Computed values

1. K₂Na₃Ag₃Se₄ (Cm): AM05 calculated E_g 1.0 eV
2. ordered K₃Ta₀.₅Nb₀.₅O₈ (C2): HSE06@PBE calculated E_g (direct) 5.332 eV
3. MgZnO2 (P-4m2), +3.6% shear strain between [110] and [001]: PET-OMat-S (machine-learned potential) lowest zone-center optical phonon frequency (negative if imaginary) 110.7 cm-1
4. CdSnO₃ (C2/m), -3% biaxial strain in the (001) plane: r2SCAN electron effective mass m* 0.20 mₑ
5. ordered Sn₀.₅Ge₁.₅Pb (I-4m2): PET-OMat-S (machine-learned potential) lowest zone-center optical phonon frequency (negative if imaginary) 35.42 cm-1
6. ZrNCl (R-3m): PBE+D3(BJ) calculated E_g (direct) 2.140 eV; vs experiment: smallest direct gap 3.4 eV (at an unstated temperature, by optical absorption)
7. Cd₆S₂SeTe₃ (Cm): Stillinger-Weber (force field) lowest zone-center optical phonon frequency (negative if imaginary) 57.27 cm-1
8. IrMn (P4/mmm), -2.4% biaxial strain in the (001) plane: SCAN average volume per atom 13 Å3/atom; vs experiment: unstrained IrMn (P4/mmm): volume 13.53 Å³/atom (diffraction)
9. elpasolite Cs2LiLaCl6 (Fm-3m): PET-MAD-S 1.6 (machine-learned potential) G_H 11.02 GPa, E_Hill 28.14 GPa, elastic stiffness coefficient c11 34.51 GPa, elastic stiffness coefficient c12 14.20 GPa, elastic stiffness coefficient c44 11.64 GPa, Poisson's ratio ν_H in the Hill approximation 0.276
10. tetragonal BiOCl (P4/nmm), -1% uniaxial strain along [001]: r2SCAN+D4 strain energy E_s 0.344 meV atom⁻¹, stress along the uniaxial loading direction (positive for tension) -0.419 GPa
11. EuGaO₃ (C2/m): PBEsol cell length a 12.90 Å, unit-cell parameter b 3.667 Å, unit-cell edge length c 5.814 Å, ρ 6.521 g/cm^3, average nearest-neighbor distance 1.975 Å, ∠(a, c) of the conventional cell 93.07 degrees
12. PdCoSi₄ (P4/mmm): PBE DOS within ~0.2 eV of E_F 0.232 states/eV per atom
13. Ge3Si3N8 (Pm), +1.5% uniaxial strain along [100]: PET-OMAD-S+D3(BJ) (machine-learned potential) strain energy E_s 1.882 meV atom⁻¹, stress along the uniaxial loading direction (positive for tension) 3.628 GPa
14. tetragonal PbTiO₃, +0.8% uniaxial strain along [001]: PBE0 calculated E_g (direct) 4.600 eV
15. ordered Cd₀.₇₅Hg₀.₂₅Te (Cm), +1% biaxial strain in the (100) plane: HSE06@PBE calculated E_g (direct) 0.894 eV; vs experiment: Cd0.75Hg0.25Te (alloy, F-43m): optical gap 1.03 eV (film, electrodeposited, annealed at 300 C, optical absorption)
16. hexagonal CsMgCl3 (P63/mmc): revTPSS average volume per atom 29 Å3/atom